Formula	Symmetry	Case	Method	Result	experiment
Si3C	R-3m, no. 166	P_Si defect (next to 3 C), 16.7% P	DFT-r2SCAN	unit-cell edge length a 3.520 Å; cell parameter along the c axis 33.58 Å; doped-site bond distance d_avg, averaged over the 3 nearest neighbours 2.064 Å; volume change per atom 1.313 %	-
WMoSe2Te2	P3m1	Sb substituting for W (next to 6 Se), 16.7% Sb	r2SCAN+rVV10	unit-cell edge length a 3.485 Å; cell parameter along the c axis 27.07 Å; doped-site bond distance d_avg, averaged over the 6 nearest neighbours 2.770 Å; volume change per atom 2.988 %	-
AgScGe	P31m, no. 157	Ga_Ge defect (next to 6 Ag and 3 Sc), 1 in 18	DFT-r2SCAN	unit-cell edge length a 6.895 Å; cell parameter along the c axis 4.017 Å; doped-site bond distance d_avg, averaged over the 9 nearest neighbours 2.719 Å; volume change per atom -0.013 %	-
ordered Si0.5Ge0.5	P3m1, no. 156	under +1.5% of biaxial strain in the (0001) plane ({111} on the underlying cubic axes)	DFT-PBEsol	unit-cell edge length a 3.991 Å; cell parameter along the c axis 9.552 Å	-
C15 Fe2Zr	-	Ta_Zr defect, 25% Ta	DFT-PBEsol	unit-cell edge length a 6.886 Å; doped-site bond distance d_avg, averaged over the 16 nearest neighbours 2.872 Å; volume change per atom -2.108 %	-
WHfN	P31m, no. 157	-	DFT (LDA)	unit-cell edge length a 5.234 Å; cell parameter along the c axis 4.941 Å	-
MoWCSi	Pmm2, no. 25	N_C defect, under +0.5% of biaxial strain in the (100) plane (on the ordered crystal's own axes), 12.5% N	DFT-PBE	unit-cell edge length a 2.928 Å; b-axis length 3.075 Å; cell parameter along the c axis 5.801 Å; doped-site bond distance d_avg, averaged over the 6 nearest neighbours 2.236 Å; volume change per atom -0.207 %	-
Y2MgC2	P-6m2, no. 187	-	DFT-PBEsol	unit-cell edge length a 3.737 Å; cell parameter along the c axis 7.395 Å	-
ordered Ta0.5Nb0.5Co2	F-43m, no. 216	-	DFT-PBEsol	unit-cell edge length a 6.638 Å	-
Al10WNb	P312, no. 149	-	DFT-PBE	unit-cell edge length a 4.960 Å; cell parameter along the c axis 8.961 Å	-
silicon(IV) oxide (SiO2)	Pna2_1, no. 33	-	DFT-PBE	unit-cell edge length a 5.134 Å; b-axis length 7.094 Å; cell parameter along the c axis 5.078 Å; mass per unit volume 2.158 g/cm^3; average distance from each atom to its closest neighbor 1.636 Å; minimum atomic pair distance r_min 1.636 Å	SiO2 (hexagonal quartz-like): density 2.65 g/cm³
AlIn3Sc2N6	P3m1, no. 156	Zr_Sc defect (site 1 of 2), 1 in 6	DFT-r2SCAN	unit-cell edge length a 3.197 Å; cell parameter along the c axis 15.71 Å; doped-site bond distance d_avg, averaged over the 6 nearest neighbours 2.242 Å; volume change per atom 0.411 %	-
Sn2GeSe6	P-31m, no. 162	-	PBE+D3(BJ)	unit-cell edge length a 6.517 Å; cell parameter along the c axis 6.030 Å; mass per unit volume 5.868 g/cm^3; average distance from each atom to its closest neighbor 2.625 Å; average interlayer spacing 6.030 Å	-
ordered ZnS0.5Se0.5	R3m, no. 160	In_Zn defect (next to 3 S and 1 Se), 1 in 14	DFT-PBEsol	unit-cell edge length a 3.941 Å; cell parameter along the c axis 19.14 Å; doped-site bond distance d_avg, averaged over the 4 nearest neighbours 2.659 Å; volume change per atom 3.138 %	-
zinc blende beryllium selenide	-	-	DFT (LDA)	unit-cell edge length a 5.093 Å; mass per unit volume 4.424 g/cm^3; average distance from each atom to its closest neighbor 2.205 Å; avg. distance from Se to its 4 NNs 2.205 Å	a = 5.139 Å (sphalerite, 298 K), density 4.315 g/cm³ (sphalerite)
Cu2SrSb2	P4/nmm, no. 129	-	DFT-r2SCAN	unit-cell edge length a 4.566 Å; cell parameter along the c axis 10.76 Å	a = 4.516, c = 10.901 Å (CaBe2Ge2-type tetragonal, 300 K, powder XRD)
body-centered cubic silver(I) phosphate	-	-	DFT-PBEsol	unit-cell edge length a 5.972 Å; mass per unit volume 6.526 g/cm^3; average distance from each atom to its closest neighbor 1.854 Å; avg. distance from P to its 4 NNs 1.558 Å	a = 6.004 Å (diffraction structure determination), density 6.37 g/cm³
AlIn2AsSb2	P3m1, no. 156	-	DFT-PBEsol	unit-cell edge length a 4.410 Å; cell parameter along the c axis 10.87 Å; mass per unit volume 5.216 g/cm^3; average distance from each atom to its closest neighbor 2.679 Å; minimum atomic pair distance r_min 2.622 Å	-
Ga4AlN5	R3m	Cd substituting for Ga (site 2 of 4), 1 in 16	DFT-PBEsol	unit-cell edge length a 3.174 Å; cell parameter along the c axis 39.09 Å; doped-site bond distance d_avg, averaged over the 4 nearest neighbours 2.153 Å; volume change per atom 1.658 %	-
AlAg	Pm, no. 6	Zn_Al defect (site 2 of 4), 1 in 16	DFT-r2SCAN	unit-cell edge length a 5.568 Å; b-axis length 2.922 Å; cell parameter along the c axis 8.050 Å; doped-site bond distance d_avg, averaged over the 12 nearest neighbours 2.831 Å; volume change per atom -0.319 %	-
ordered NiGe0.25Si0.75	Pm, no. 6	-	DFT-PBE	unit-cell edge length a 5.215 Å; b-axis length 3.408 Å; cell parameter along the c axis 5.669 Å	-
AlGa2InO6	Cm, no. 8	-	DFT-PBE	unit-cell edge length a 12.59 Å; b-axis length 3.128 Å; cell parameter along the c axis 5.978 Å	-
ordered Ta0.5Nb0.5Co3	P4/mmm, no. 123	-	DFT-PBEsol	unit-cell edge length a 5.070 Å; cell parameter along the c axis 3.585 Å	-
MoTaSe4	P-6m2, no. 187	Nb_Ta defect, 1 in 4	rev-vdW-DF2	unit-cell edge length a 3.378 Å; cell parameter along the c axis 12.92 Å; doped-site bond distance d_avg, averaged over the 6 nearest neighbours 2.597 Å; volume change per atom -0.170 %	-
AlCuAg	Imm2, no. 44	Cd_Al defect, 11.1% Cd	DFT-PBEsol	unit-cell edge length a 3.005 Å; b-axis length 3.252 Å; cell parameter along the c axis 8.816 Å; doped-site bond distance d_avg, averaged over the 14 nearest neighbours 2.857 Å; volume change per atom 1.648 %	-
magnesium monoxide (MgO)	Fm-3m, no. 225	P_O defect, 1 in 16	DFT-PBEsol	unit-cell edge length a 4.312 Å; doped-site bond distance d_avg, averaged over the 6 nearest neighbours 2.337 Å; volume change per atom 7.135 %	-
alpha-elemental magnesium	-	-	DFT-PBEsol	unit-cell edge length a 3.175 Å; cell parameter along the c axis 5.153 Å; mass per unit volume 1.794 g/cm^3; average distance from each atom to its closest neighbor 3.162 Å; minimum atomic pair distance r_min 3.162 Å	a = 3.202, c = 5.208 Å (hcp, powder, 300 K, energy-dispersive synchrotron XRD), density 1.74 g/cm³ (HCP, 298 K)
NbTaO5	Pmm2, no. 25	Zr_Ta defect (7-fold site), 1 in 4	DFT-PBE	unit-cell edge length a 3.864 Å; b-axis length 7.443 Å; cell parameter along the c axis 6.305 Å; doped-site bond distance d_avg, averaged over the 7 nearest neighbours 2.184 Å; volume change per atom 2.037 %	-
WTaC	P3m1, no. 156	O_C defect, 1 in 9	DFT-r2SCAN	unit-cell edge length a 3.095 Å; cell parameter along the c axis 4.743 Å; doped-site bond distance d_avg, averaged over the 6 nearest neighbours 2.240 Å; volume change per atom 0.261 %	-
NaAu2	Fd-3m	Ga substituting for Au, 1 in 16	DFT-PBE	unit-cell edge length a 7.915 Å; doped-site bond distance d_avg, averaged over the 6 nearest neighbours 2.680 Å; volume change per atom -0.798 %	-
AlGaInSb3	P3m1, no. 156	As_Sb defect (next to 1 Al and 3 Ga), 1 in 12	DFT-PBEsol	unit-cell edge length a 4.412 Å; cell parameter along the c axis 10.78 Å; doped-site bond distance d_avg, averaged over the 4 nearest neighbours 2.542 Å; volume change per atom -1.780 %	-
α-Ga4GeO8	C2/m, no. 12	-	DFT-PBE	unit-cell edge length a 12.40 Å; b-axis length 3.044 Å; cell parameter along the c axis 9.516 Å	a = 12.169, b = 3.005, c = 9.414 Å (diffraction, on the paper's own axes)